Calculated properties

Crystal	Space group	Case	experiment	Theory	Result
MgAu2SnS4	I-42m, no. 121	-	-	PBEsol0	calculated minimum direct band gap 1.133 eV
Mg3V2O8	R-3m, no. 166	-	-	PBEsol	volume 11.2 Å³ per atom
SnSe	I4/mmm, no. 139	-	SnSe (orthorhombic GeS type, Pnma): band gap = 0.9 eV	rev-vdW-DF2	calculated band gap 0.00 eV
Ca3GeO5	P-43m	-0.5% biaxial strain in the (001) plane	-	HSE06	average electron effective mass 0.42 m0
In3GaSe3S	Cm, no. 8	ε_biax = -1% in the (100) plane	-	r2SCAN+D3(BJ)	volume 27.1 Å³ per atom
Y2Zr2Rh3	R-3m, no. 166	-	-	MACE-MPA-0 (machine-learned potential)	volume 21.5 Å³ per atom
SiTe	Cmc21, no. 36	-0.75% [001] uniaxial strain	unstrained SiTe (amorphous): optical gap = 1.24 eV (mobility edge to mobility edge transition, pump-probe reflectivity)	GLLB-SC	calculated band gap 1.15 eV
AgCdSbSe2	P21/m, no. 11	-	-	PBEsol	volume 23.7 Å³ per atom
Gd2MnIr4As3	P-4m2, no. 115	-	-	PBEsol	volume 17.2 Å³ per atom
EuZn	Pnma, no. 62	using the EuAg cell parameters	-	r2SCAN	net spin moment 3.75 μ_B/atom
RuFe2ZnC	P4/mmm	+2.4% uniaxial strain along [001]	-	WC	net spin moment 0.78 μ_B/atom
zinc-blende BP	F-43m	-	BP (F-43m): smallest direct gap = 4.25 eV (film, photo- and electroreflectance)	HSE06@PBE	calculated minimum direct band gap 4.314 eV
Hf3Zr2Co2	C2/m, no. 12	-	-	PBEsol	density of states within about 0.2 eV of the Fermi energy 1.118 states/eV per atom
Mn2Co3Al	P-3m1, no. 164	-	-	MACE-MPA-0 (machine-learned potential)	lowest Γ-point phonon frequency excluding acoustic modes (imaginary reported as negative) 105.2 1/cm
Cu3Au-type PtNi3	-	FM spin arrangement	PtNi3 (Cu3Au type, Pm-3m): saturation moment per atom = 0.415 μB (0 K, ordered state)	r2SCAN	net spin moment 0.70 μ_B/atom
RbZnSeH	R-3m, no. 166	-	-	HSE06	calculated band gap 2.93 eV
Tl4SnSe8	R3m	-2.25% uniaxial strain along [0001], other dimensions held	-	PBEsol	calculated band gap 0.00 eV
As3N5	C2/c	-	-	HSE06	calculated band gap 3.44 eV
BaLaTi2O6	P4/mmm, no. 123	external pressure of 20 GPa	-	HSE06	calculated band gap 0.00 eV
HgCdSTe	R3m, no. 160	ε_biax = -2% in the (0001) plane	-	r2SCAN	energy relative to the unstrained structure 6.326 meV/atom; average in-plane normal stress (+ tensile, − compressive) -1.581 GPa
ScTa5	Cmmm	at 1 GPa	-	PET-OMAD-S (machine-learned potential)	H − H(Cm) -99.75 meV/atom
Nb5MoCo4	P4/mmm, no. 123	ε_biax = -1.5% in the (001) plane	-	r2SCAN	volume 14.3 Å³ per atom
Ba2MoO5	I4mm, no. 107	-	-	MACE-MPA-0+D3(BJ) (machine-learned potential)	lowest Γ-point phonon frequency excluding acoustic modes (imaginary reported as negative) 56.58 1/cm
Ba5Bi2OSe	P4/mmm, no. 123	-	-	SevenNet-0+D3(BJ) (machine-learned potential)	formation enthalpy -1.60 eV/atom